{"formula": "sodium lithium oxide NaLiO4", "sg": "P2/m", "case": "(110)-oriented surface, 10.2-Å-thick slab", "xc": "MACE-MPA-0 (machine-learned potential)", "surface energy γ [J/m²]": 0.18}
{"formula": "Ga1 In1 S1 Se1", "sg": "P3m1", "case": "isolated sheet, 2-layer", "xc": "PBE+D3", "remark": "doubtful", "electron affinity [eV]": 4.17}
{"formula": "tungsten titanium oxide WTiO4", "sg": "P2_1/c", "case": "(001)-oriented surface, 9.8-Å-thick slab", "xc": "PET-OMat-S (machine-learned potential)", "surface energy γ [J/m²]": 1.21}
{"formula": "C1 Ge1 Si2", "sg": "P3m1", "case": "Bi_Ge, 1 out of 9", "xc": "r2SCAN meta-GGA", "N(E) within ~0.4 eV of E_F [states/eV per atom]": 0.253}
{"formula": "WMoO6", "sg": "P4mm", "case": "Ta substituting for W, 1 in 4", "xc": "GGA-PBE", "substitution energy E_sub [eV]": -0.64}
{"formula": "Sn2Si3Ge5", "sg": "Cm", "case": "neutral Ge-on-Si antisite (site 1 of 2), 30-atom cell", "xc": "r2SCAN meta-GGA", "avg. 1NN radial relaxation around the defect (+ outward, − inward) [angstrom]": 0.045, "largest host-atom relaxation distance [angstrom]": 0.046}
{"formula": "mohite (Cu2SnS3)", "case": "(010)-oriented surface, 11.4-Å-thick slab", "xc": "GGA-PBEsol", "E_vac − E_VBM [eV]": 4.96, "experimental value": "Cu2SnS3 (Cc): ionisation energy 5.18 eV (powder, photoemission yield spectroscopy)"}
{"formula": "defect chalcopyrite CdAl2Te4", "xc": "GGA-PBE", "⟨ε_∞⟩": 7.987, "direction-averaged n(0)": 2.826}
{"formula": "(110) gamma-TiAl surface", "sg": "P4/mmm", "case": "6.0-Å-thick slab", "xc": "GGA-PBE", "nearest-neighbor distance averaged over all atoms [angstrom]": 2.793, "distance between the top and bottom atomic planes of the slab [angstrom]": 3.943, "minimum distance between any two atoms [angstrom]": 2.782}
{"formula": "magnesium cadmium tin oxide MgCdSn2O6", "sg": "R3", "case": "Ga_Sn (site 1 of 2), 1 out of 8", "xc": "GGA-PBEsol", "a [angstrom]": 5.368, "lattice parameter c [angstrom]": 14.38, "mean dopant–neighbour distance over the 6 closest atoms [angstrom]": 2.031, "ΔV_atom/V_atom [%]": -1.398}
{"formula": "lead aluminum hafnium oxide PbAl2HfO6", "sg": "P-3m1", "xc": "GGA-PBE", "a [angstrom]": 3.491, "lattice parameter c [angstrom]": 11.84, "density ρ [g/cm³]": 7.119, "nearest-neighbor distance averaged over all atoms [angstrom]": 1.946, "minimum distance between any two atoms [angstrom]": 1.712}
{"formula": "Al6 As5 Sb1", "sg": "P3m1", "case": "neutral v_As (site 2 of 5), pure-element reservoirs, 36-atom supercell", "xc": "GGA-PBE", "ΔE_f [eV]": 3.55}
{"formula": "Fe-Pt-Ni compound FePtNi2", "sg": "Imma", "case": "(110)-oriented surface, 8.5-Å-thick slab", "xc": "GGA-PBEsol", "work function [eV]": 5.28}
{"formula": "hcp Fe", "sg": "P63/mmc", "case": "(0001) surface, 9.6 Å film", "xc": "SevenNet-l3i5 (machine-learned potential)", "surface energy γ [J/m²]": 1.86, "experimental value": "Fe (phase not stated): mean surface energy 2 J/m² (solid, at elevated temperature)"}
{"formula": "Ti-Nb compound Ti5Nb", "sg": "Cm", "case": "(010)-oriented surface, 5.7-Å-thick slab", "xc": "GGA-PBE", "work function [eV]": 3.41}
{"formula": "Ge5 Si1 Sn2", "sg": "R3m", "xc": "r2SCAN meta-GGA", "a [angstrom]": 4.153, "lattice parameter c [angstrom]": 40.84}
{"formula": "Al6 As2 Ga1 In1 P6", "sg": "Cm", "xc": "GFN1-xTB (tight binding)", "volume per atom [Å3/atom]": 22.1}
{"formula": "Hf-Sn compound HfSn", "sg": "R-3m", "case": "(11-20)-oriented surface, 11.2-Å-thick slab", "xc": "GGA-PBEsol", "nearest-neighbor distance averaged over all atoms [angstrom]": 2.978, "distance between the top and bottom atomic planes of the slab [angstrom]": 9.698, "minimum distance between any two atoms [angstrom]": 2.870}
{"formula": "Sc-Ta-Al compound Sc2Ta2Al3", "sg": "Cmmm", "case": "neutral Ta_Al, pure-element reservoirs, 28-atom supercell", "xc": "PET-OMat-S (machine-learned potential)", "ΔE_f [eV]": 1.47}
{"formula": "CdFeCoSb2P6O24", "sg": "R3", "xc": "PBE+U", "net magnetic moment μ [μB per atom]": 0.26}
{"formula": "Ti-Nb compound TiNb", "sg": "Cmmm", "xc": "GGA-PBEsol", "N(E) within ~0.4 eV of E_F [states/eV per atom]": 1.696}
{"formula": "ReFeAs", "sg": "P-62m", "case": "Ni substituting for Fe, 16.7% Ni", "xc": "AM05", "N(E) within ~0.4 eV of E_F [states/eV per atom]": 0.799, "spin polarization P close to the Fermi level [%]": 1.63, "total magnetization of the cell [Bohr magnetons]": 1.276, "largest local magnetic moment (spin contribution) [Bohr magnetons]": 0.720}
{"formula": "(110) rock-salt BaTe surface", "case": "7.5-Å-thick slab", "xc": "GGA-PBE", "nearest-neighbor distance averaged over all atoms [angstrom]": 3.484, "distance between the top and bottom atomic planes of the slab [angstrom]": 4.982, "minimum distance between any two atoms [angstrom]": 3.435}
{"formula": "Al3 N2 P1", "sg": "P3m1", "case": "neutral P_Al (next to 3 N), pure-element reservoirs, 24-atom supercell", "xc": "GGA-PBE", "ΔE_f [eV]": 4.31}
{"formula": "theta-Al2O3", "case": "neutral v_O (site 1 of 3), supercell size: 30 atoms", "xc": "GGA-PBEsol", "avg. 1NN radial relaxation around the defect (+ outward, − inward) [angstrom]": -0.057, "largest host-atom relaxation distance [angstrom]": 0.215}
{"formula": "aluminum indium nitride Al5In3N8", "sg": "Cm", "xc": "GGA-PBE", "volume per atom [Å3/atom]": 12.5}
{"formula": "alpha-YC2", "case": "Ca_Y, 1 out of 8", "xc": "r2SCAN meta-GGA", "N(E) within ~0.4 eV of E_F [states/eV per atom]": 0.236}
{"formula": "(100) Ge2 Nb1 Si2 W1 surface", "sg": "C2/m", "case": "8.1-Å-thick slab", "xc": "r2SCAN meta-GGA", "N(E) within ~0.2 eV of E_F [states/eV per atom]": 0.518}
{"formula": "Ta2O5", "sg": "C2/m", "case": "(001) surface, 6.9 Å film", "xc": "HSE06@PBE", "electron affinity [eV]": 3.07, "experimental value": "Ta2O5 (phase not stated): electron affinity 3.2 eV"}
{"formula": "yttrium silver germanide YAgGe", "sg": "P31m", "xc": "GGA-PBEsol", "a [angstrom]": 7.052, "lattice parameter c [angstrom]": 4.165}
{"formula": "titanium tantalum silicide TiTaSi4", "sg": "C2", "case": "W_Ta, 1 out of 5", "xc": "GGA-PBEsol", "substitution energy E_sub [eV]": 1.21}
{"formula": "magnesium aluminum sulfide MgAl2S4", "sg": "R-3m", "xc": "DFT-LDA", "calculated E_g [eV]": 1.88, "experimental value": "MgAl2S4 (Pnma): band gap 4.14 eV (single crystal, 300 K, optical energy gap)"}